First-principles data

Q: What does r²SCAN+rVV10 give for LiLuTe2 in I41/amd, no. 141?
A: The net spin moment is 0.00 μB per atom.

Task: estimate the r²SCAN+rVV10 result for LiSr2Cu3Se4 in Pmn21, no. 31.
Answer: ρ_calc 5.62 g/cm^3, energy relative to competing phases 52 meV per atom and energy of cohesion 4.06 eV per atom

Q: What does TASK give for Cs2CaCl4 in I4/mmm?
A: The theoretical bandgap energy is 7.33 eV.

Q: What does r²SCAN+rVV10 give for PdSn17Se36 in P-3m1?
A: The ρ_calc is 5.86 g/cm^3, the energy relative to competing phases is 0 meV per atom and the energy of cohesion is 3.41 eV per atom.

Q: What does DFT-PBE give for TaSi2 in I4/mmm, no. 139?
A: The ΔHf is -0.41 eV per atom.
Experimentally, TaSi2 (P6222) has a formation enthalpy of -116 kJ/mol (298 K).

Q: What does RPBE give for a Rh3Zn2Ge(11-20) slab in P-3m1, no. 164?
A: The H adsorption energy (RPBE) is -0.31 eV, the E_ads of CH3 (RPBE) is 0.94 eV and the ΔE_H* − ΔE_CH3* from RPBE is -1.25 eV.

Q: What does r²SCAN+rVV10 give for CsScF3 in R-3m?
A: The ρ_calc is 4.68 g/cm^3 and the energy of cohesion is 4.93 eV per atom.

Q: What does HSE06 defect energies with mass action give for WS2 with a MoS2 content of 5% and niobium doping of 10^20.25 cm⁻³, for a growth temperature of 900 °C and an anion share of 0.7?
A: The log10 p (cm^-3) is 19.49 and the dopant chemical potential relative to saturation is -0.233 eV.

Task: estimate the r²SCAN+rVV10 result for BaOsO5 in P4.
Answer: ΔHf -1.68 eV per atom

Q: What does r²SCAN+rVV10 give for the (10-10) surface of Zr2N2Se in P63/mmc?
A: The E_surf is 1.32 J/m^2.

Q: What does r²SCAN+rVV10 give for CdGaAlTe4 in I-4, no. 82?
A: The volume per atom is 31.9 Å^3/atom.

Task: estimate the DFT-r2SCAN result for Zr3N4 in P21/m, no. 11.
Answer: ΔHf -1.73 eV per atom

Q: What does HSE06+D3 give for Nb2TeSe2O13 in C2?
A: The theoretical bandgap energy is 4.19 eV.

Task: estimate the r²SCAN, of the electrons alone, at long wavelengths result for Rb3WO4F in I4/mcm, no. 140.
Answer: index of refraction (n) 1.578 and birefringence 0.009

Q: What does r²SCAN+rVV10 give for NaInI2 in R-3m, no. 166?
A: The net spin moment is 0.00 μB per atom.

Q: What does DFT-r2SCAN give for the (112) surface of RhPt4SnP in P4/mmm?
A: The E_surf is 1.46 J/m^2.

Task: estimate the DFT-r2SCAN result for the (001) surface of Na2MgF4 in I4/mmm.
Answer: E_surf 0.47 J/m^2

Task: estimate the DFT-r2SCAN result for orthorhombic MgSiN2.
Answer: ρ_calc 3.15 g/cm^3, energy relative to competing phases -215 meV per atom and energy of cohesion 5.36 eV per atom
When it is measured, the density is 3140 kg/m³, or 3.14 g/cm³ (ceramic, 300 K).

Q: What does DFT-r2SCAN give for CrB-type ScSi in Cmcm?
A: The ΔHf is -0.87 eV per atom.

Q: What does r²SCAN+D4 give for YOF in P21/c, no. 14?
A: The net spin moment is 0.00 μB per atom.

Q: What does DFT-HSE06 give for PdHfF8 in C2/m, no. 12?
A: The theoretical bandgap energy is 2.75 eV.

Q: What does DFT-r2SCAN give for RbLiF2 in C2/c, no. 15?
A: The volume per atom is 15.6 Å^3/atom.
Experimentally, it has a volume of 15.92 Å³/atom (diffraction).

Task: estimate the DFT-r2SCAN result for the (110) surface of Sc2OsIr in Fm-3m.
Answer: E_surf 2.27 J/m^2

Task: estimate the DFT-r2SCAN result for LuTa8Ru in P4/nmm.
Answer: theoretical bandgap energy 0.00 eV